First-principles data

HfAu₄ (space group I4/m); r2SCAN meta-GGA; volume per atom: 18 A^3/atom
Ca₃Mg₄Si₄ (space group Immm); r2SCAN meta-GGA; volume per atom: 22 A^3/atom
Pd2Hg (space group Pnma); r2SCAN+rVV10; volume per atom: 16 A^3/atom
LiYSe₂ (space group Cm); r2SCAN meta-GGA; volume per atom: 23 A^3/atom
ThAlSi (space group P-6m2); DFT (PBEsol); volume per atom: 21 A^3/atom
ZrGe₂ (zirconium digermanide) (space group Cmcm); r2SCAN meta-GGA; volume per atom: 18 A^3/atom [expt.: volume 17.78 Å³/atom (diffraction)]
CsAcZr₂O₆ (space group Pmma); r2SCAN meta-GGA; volume per atom: 15 A^3/atom
ordered CaMg₁.₅Cd₀.₅ (space group P6₃/mmc); r2SCAN meta-GGA; volume per atom: 27 A^3/atom